DFT-PBEsol gives rock-salt SrO (space group Fm$\bar{3}$m) ((001) plane strained biaxially by +1.6%) a volume of 17.3 Å3/atom. Measurements on unstrained SrO (Fm-3m) find a volume of 14.99 Å³/atom (diffraction).
AM05 gives NbPd4 (space group I4/m) (-1% biaxial strain in the (001) plane) a volume of 14.7 Å3/atom.
DFT-r2SCAN predicts that CsCl-type RhAl has a volume of 13.2 Å3/atom.
SevenNet-l3i5 (machine-learned potential) predicts that Y2Si (space group Cmcm) has a volume of 25.9 Å3/atom.
DFT (LDA) gives HgAlSI (space group P3m1) a volume of 26.9 Å3/atom.
DFT-r2SCAN predicts that wurtzite CdTe has a volume of 35.3 Å3/atom. In the lab, CdTe (F-43m) shows a volume of 34.01 Å³/atom (diffraction).
DFT-HSE06 gives Pt$_{3}$Pd$_{3}$Ag$_{3}$In$_{2}$Ga (space group Cmm2) a volume of 16.4 Å3/atom.
rVV10 predicts that Al$_{4}$S$_{4}$IClBr$_{2}$ (space group P1) has a volume of 27.0 Å3/atom.
HSE06+D3(BJ) predicts that TaNbCTe$_{2}$ (space group C2/m) has a volume of 18.5 Å3/atom.
PET-OMat-S (machine-learned potential) predicts that ZnAu2Al (space group P4/mmm) (remark: doubtful: it relaxed to a cell whose proportions differ from the given one's by over 8%) has a volume of 16.3 Å3/atom.
DFT-HSE06 gives Nb$_{2}$Al (space group I4/mmm) a volume of 17.3 Å3/atom.
DFT-PBEsol gives ScGa$_{2}$AlN$_{4}$ (space group P$\bar{4}$m2) ((110) plane strained biaxially by -2%) a volume of 11.6 Å3/atom.
DFT-HSE06 predicts that TiNbCu$_{2}$Si$_{4}$ (space group P4mm) has a volume of 13.7 Å3/atom.
DFT-r2SCAN predicts that AgCuF$_{6}$ (space group P312) has a volume of 11.8 Å3/atom.
r2SCAN+SOC gives CdSn (space group Pm$\bar{3}$m) a volume of 25.2 Å3/atom.
DFT-PBEsol gives PtRhAl$_{2}$ (space group I4/mmm) a volume of 13.7 Å3/atom.
r2SCAN+D3(BJ)-ATM predicts that In2Ga3P4Sb (space group R3m) (+1.6% biaxial strain in the (0001) plane) has a volume of 24.4 Å3/atom.
r2SCAN+D3(BJ) gives ordered SrTe$_{0.25}$Se$_{0.75}$ (space group R$\bar{3}$m) a volume of 31.9 Å3/atom.
DFT-r2SCAN predicts that orthorhombic Ti$_{3}$Sn has a volume of 17.8 Å3/atom.
DFT-r2SCAN gives AlGa$_{3}$SnSb$_{2}$Te (space group Cm) a volume of 29.6 Å3/atom.
DFT-PBEsol predicts that La$_{2}$CuGaSb (space group P4/mmm) has a volume of 26.9 Å3/atom.
revTPSS gives NbOsSb (space group F$\bar{4}$3m) a volume of 19.7 Å3/atom.
HISS+SOC gives Cd$_{4}$Zn$_{2}$Se$_{5}$Te (space group P3m1) (under 2 GPa pressure) a volume of 26.6 Å3/atom.
SevenNet-0 (machine-learned potential) gives TiAl$_{2}$ (space group P2$_{1}$/m) a volume of 16.1 Å3/atom. Experiment gives TiAl2 (Cmmm) a volume of 16.09 Å³/atom (diffraction).